Computed values

- La3AlO in P4/mmm: MACE-MPA-0 (machine-learned potential) lowest optical phonon at the zone centre (negative if imaginary) 70.65 cm⁻¹
- As$_2$Cd$_2$CsRb in P-3m1, no. 164, on the lattice of RbCsZn2As2: SevenNet-l3i5 (machine-learned potential) lowest optical phonon at the zone centre (negative if imaginary) -34.41 cm⁻¹
- KSbS2 in C2/c, +1.5% uniaxial strain along [010]: r2SCAN lowest optical phonon at the zone centre (negative if imaginary) 49.75 cm⁻¹, mean lattice thermal conductivity at 300 K 1.329 W/(m K), mean lattice thermal conductivity at 300 K with a single isotope of each element 1.332 W/(m K); vs lab value: unstrained KSbS2 (C2/c): thermal conductivity = 1.58 W/(m K) (300 K)
- ordered Ga$_{0.5}$Al$_{0.5}$O in R-3m, no. 166, +2.4% uniaxial strain along [1-100]: HSE06 lowest optical phonon at the zone centre (negative if imaginary) 114.5 cm⁻¹